First-principles data

TlInP2Se6 in P-1 by PBE+D3 (remark: D3 may have made this false) → calculated electronic band gap 1.36 eV
caesium tin iodide (CsSnI3) in Pnma, No. 62 by r2SCAN meta-GGA (remark: it relaxed far from the starting structure) → E_form -1.07 eV atom⁻¹
L12 TaRh3 by RPBE → E_form -0.60 eV atom⁻¹
C14 Laves phase TiCr2 by DFT-LDA → isotropic shear modulus 73.4 GPa, polycrystalline elastic modulus E 199 GPa, polycrystalline Poisson's ratio ν 0.355, C11 351 GPa, C12 166 GPa, C13 174 GPa
chalcopyrite silver indium ditelluride, structure from r2SCAN with the rVV10 vdW correction by mBJ → calculated direct band gap 0.97 eV [experiment: smallest direct gap 1.12 eV (300 K, absorption)]
crednerite CuMnO2 by PET-OMat, Reuss's bound at 300 K, on a structure that the potential relaxed and DFT didn't → B_0 91 GPa [experiment: bulk modulus 116 GPa (monoclinic distorted delafossite, powder, synchrotron XRD in diamond anvil cell)]
rock-salt barium monotelluride in Fm-3m, No. 225 by HSE06, corrected for spin-orbit coupling → E_form -2.04 eV atom⁻¹ [experiment: formation enthalpy -64.4 kcal/mol, or -1.4 eV/atom (298 K)]
ytterbium(III) phosphide (YbP) in Fm-3m, No. 225 by vdW-DF3-opt2 → net spin moment 0.00 Bohr magnetons per atom
α-CsCl in Pm-3m by vdW-DF2 → zone-center TO phonon frequency 93.1 1/cm [experiment: zone-centre TO phonon 99 cm⁻¹ (infrared reflectivity oscillator fit)]
Pt2B in P63/mmc by MACE-MPA-0 (a learned potential that was trained on PBE), at its own relaxed structure and not DFT's → atomic volume 13.2 Å³/atom
zirconium tin carbide MAX phase in P63/mmc, No. 194 by optB88-vdW → cell parameter a 3.385 Å, c lattice constant 14.610 Å [experiment: a = 3.358, c = 14.57 Å (211 MAX phase)]
beta-Ti3Au in Pm-3n by OFR2 → E_form -0.38 eV atom⁻¹
Rb2AgVS4 in Fddd, No. 70 by r2SCAN meta-GGA → E_form -1.14 eV atom⁻¹
CeSn3 in Pm-3m, No. 221 by RPBE → B_0 54 GPa [experiment: bulk modulus 54 GPa]
orthorhombic YTiO3 by SCAN → atomic volume 11.5 Å³/atom [experiment: volume 11.55 Å³/atom (293 K, diffraction)]
Cu12Sb4S13 in I-43m, No. 217 by B3LYP → atomic volume 20.7 Å³/atom [experiment: volume 19.00 Å³/atom (295 K, diffraction)]